{"compound": "Co2Pt2Ni7", "space_group": "C2/m", "method": "DFT (r2SCAN)", "atomic volume [A^3/atom]": 12}
{"compound": "AlIn₃As₄", "space_group": "Pm, monoclinic", "system": "Cd-on-Al substitution (Cd_{Al}) (site 1 of 2), on 1 of 4 sublattice sites", "method": "DFT (PBEsol)", "remark": "doubtful", "M_tot per cell [Bohr magnetons]": 0.229, "maximum local spin moment [Bohr magnetons]": 0.043}
{"compound": "CuPd₂Pt(001) slab", "space_group": "Cmcm, orthorhombic", "system": "t_film = 5.7 Å", "method": "r2SCAN+D3(BJ)", "calculated band gap [eV]": 0.0}
{"compound": "AlKS₂", "space_group": "C2/c, monoclinic", "method": "AM05", "threshold energy for strong absorption (10 per micrometer) [eV]": 4.547, "reflectance at 589 nm [%]": 12.15, "index of refraction n for 589 nm light": 2.070, "extinction coefficient k at 589 nm": 0.000, "index of refraction n for 193 nm light": 2.530, "extinction coefficient k at 193 nm": 1.240}
{"compound": "BiSb₅Se₆Te₃", "space_group": "Cm, monoclinic", "system": "two-dimensional crystal, 2L", "method": "MACE-MPA-0+D3(BJ) (machine-learned potential)", "energy of cleavage [J/m²]": 0.4}
{"compound": "Sn₄Ag₂Au(001) slab", "space_group": "C2/m, monoclinic", "system": "t_film = 16.6 Å", "method": "DFT (PBEsol)", "calculated band gap [eV]": 0.0}
{"compound": "AuCa", "space_group": "Cmcm, orthorhombic", "system": "neutral Au vacancy (V_{Au}), 24-atom supercell", "method": "hybrid DFT (HSE06)", "electronic DOS in a window of about ±0.4 eV centered on the Fermi energy [states/eV per atom]": 0.450}
{"compound": "CoIrW₂", "space_group": "P4/mmm, tetragonal", "system": "neutral Ir-on-W antisite (Ir_{W}), 32 atoms per supercell, pure elements as reference", "method": "r2SCAN+rVV10", "formation energy E_f [eV]": -0.1}
{"compound": "Hf₂MgC(112̄0) slab", "space_group": "R3m, rhombohedral", "system": "t_film = 6.5 Å", "method": "DFT (PBEsol)", "E_vac − EF [eV]": 3.3}
{"compound": "Ti₃C₂Si", "space_group": "P6₃/mmc, hexagonal", "system": "Ge-on-C substitution (Ge_{C}), on 1 of 16 sublattice sites", "method": "DFT (PBEsol)", "electronic DOS in a window of about ±0.4 eV centered on the Fermi energy [states/eV per atom]": 0.316}
{"compound": "Ga₆In₂As₅Sb₃", "space_group": "P3m1, trigonal", "system": "Se-on-Sb substitution (Se_{Sb}) (next to 1 Ga and 3 In), on 1 of 9 sublattice sites", "method": "DFT (PBEsol)", "substitutional energy [eV]": -0.8}
{"compound": "Y₂La₉Ca", "space_group": "P4/mmm, tetragonal", "system": "neutral La vacancy (V_{La}) (site 4 of 4), 24 atoms per supercell, pure elements as reference", "method": "PET-OMAD-S (machine-learned potential)", "formation energy E_f [eV]": -0.2}
{"compound": "BeGeN2", "space_group": "Pna21", "system": "(010) surface, 14.8 Å film", "method": "HISS+SOC", "calculated band gap [eV]": 4.6, "measured": "bulk BeGeN2 (Pmc21): band gap 4.9 eV (powder, diffuse reflectance)"}
{"compound": "layered LiRhO2", "space_group": "R-3m", "system": "neutral Rh vacancy, 28-atom cell, from the pure elements", "method": "SevenNet-l3i5 (machine-learned potential)", "formation energy E_f [eV]": 0.5}
{"compound": "Ag₂ClBr", "space_group": "I4̄2d, tetragonal", "system": "S-on-Cl substitution (S_{Cl}), on 1 of 8 sublattice sites", "method": "TASK", "remark": "doubtful", "M_tot per cell [Bohr magnetons]": 1.012, "maximum local spin moment [Bohr magnetons]": 0.259}
{"compound": "FeK₃O₂", "space_group": "P4₁2₁2, tetragonal", "method": "HSE12s", "calculated widest gap in the density of states around EF [eV]": 2.225, "calculated HOMO-LUMO energy gap ΔEHL [eV]": 2.225, "maximum local spin moment [Bohr magnetons]": 2.829}